B3LYP run on Y₅Si₃ (P6₃/mcm) finished: cell volume per atom = 25.2 Å^3/atom
LC-ωPBE run on SrCd₂Sb₂ (P3̄m1), using the r2SCAN-rVV10 relaxed structure finished: calculated energy gap = 4.53 eV
HSEsol run on BaMn₂As₂ (I4/mmm) (remark: in its own antiferromagnetic order) finished: net magnetization = 0.00 μB/atom
MS2 run on AgInTe2 (I-42d) finished: formation energy per atom = -0.22 eV atom⁻¹ [experiment: formation enthalpy -115.1 kJ/mol, or -0.2982 eV/atom (powder, 298 K, solid-state EMF at 420-489 K)]
r2SCAN meta-GGA run on YCo₃B₂ (P6/mmm) finished: cohesive energy = 5.52 eV atom⁻¹
rev-vdW-DF2, Reuss's bound, as under hydrostatic pressure run on thenardite-type Cd₂SiO₄ finished: bulk modulus B = 113 GPa [experiment: bulk modulus 119.2 GPa (single crystal, 298 K, single-crystal X-ray diffraction in a diamond-anvil cell to 9.51 GPa)]
DFT (PBE) run on Nd10OSe14 (I41/acd) finished: cell volume per atom = 25.9 Å^3/atom [experiment: volume 25.10 Å³/atom (293 K, diffraction)]
DFT-LDA run on K₂B₄O₇ (P1̄) finished: cell parameter a = 6.391 Å, b lattice parameter = 9.399 Å, lattice parameter c = 10.241 Å, unit-cell parameter α = 89.60 deg, β = 77.37 deg, unit-cell parameter γ = 78.66 deg
LC-ωPBE run on Li₂MoO₃(TeO₃) (P2₁/c), based on the r2SCAN crystal structure finished: calculated energy gap = 9.53 eV
PET-OMat, harmonic, on a structure that the potential relaxed and DFT didn't run on rock-salt RbF (Fm-3m) finished: TO(Γ) frequency = 135 cm⁻¹ [experiment: zone-centre TO phonon 160 cm⁻¹ (far-infrared spectroscopy)]
DFT-LDA run on HoAu₃ (Pmmn) finished: formation energy per atom = -0.77 eV atom⁻¹
DFT (PBE) run on Cu3SbSe4 (I-42m) finished: cell parameter a = 5.730 Å, lattice parameter c = 11.398 Å [experiment: a = 5.654, c = 11.256 Å (tetragonal)]
revTPSS run on MnGa₄ (Im3̄m) finished: cell parameter a = 5.526 Å [experiment: a = 5.596 Å (cubic PtHg4 type, 300 K, powder X-ray diffraction)]
DFT-LDA run on HgCdSBr (Cmmm) finished: cell volume per atom = 25.2 Å^3/atom
PBE+D3 run on Bi₂MnTe₄ (R3̄m) (remark: D3 may have made this false; the highest of several in any direction) finished: LO(Γ) frequency = 152 cm⁻¹
rev-vdW-DF2 run on monoclinic Cu₂GeS₃ finished: isotropic shear modulus = 32.5 GPa, aggregate Young's modulus = 85.4 GPa, ν_iso = 0.312, elastic stiffness constant C11 = 132 GPa, elastic stiffness constant C12 = 52.8 GPa, elastic stiffness constant C13 = 45.4 GPa
HSE06+D3 run on La2S3 (Pnma) finished: calculated energy gap = 1.61 eV [experiment: La2S3 (phase not stated): band gap 3.0 eV]
vdW-DF3-opt2 run on antifluorite Mg₂Ge finished: elastic stiffness constant C33 = 112 GPa, elastic stiffness constant C44 = 43.8 GPa, elastic stiffness constant C66 = 43.8 GPa [experiment: C44 47 GPa (single crystal, 298 K, adiabatic)]
DFT (PBEsol) run on spinel Co₃O₄ finished: cell parameter a = 7.984 Å [experiment: a = 8.09 Å (H1_1 (spinel type), diffraction)]
r2SCAN+D3 run on Cr2GeC MAX phase (P63/mmc) finished: μ_spin(Cr) = 1.79 μB
HSE06, corrected for spin-orbit coupling run on cyanospinel K₂Hg(CN)₄ finished: calculated energy gap = 7.45 eV
DFT-LDA run on YbVO4 (I41/amd) finished: cell volume per atom = 12.4 Å^3/atom [experiment: volume 12.87 Å³/atom (diffraction)]
optB88-vdW run on NaBaP₃O₉ (P2₁2₁2₁) finished: cell volume per atom = 14.0 Å^3/atom [experiment: volume 14.02 Å³/atom (diffraction)]
MACE-MPA-0 (a learned potential that was trained on PBE), at its own relaxed structure and not DFT's run on sigma-Ta₂Al (P4₂/mnm) finished: formation energy per atom = -0.25 eV atom⁻¹ [experiment: formation enthalpy -34.2 kJ/mol (298 K, Knudsen effusion mass spectrometry)]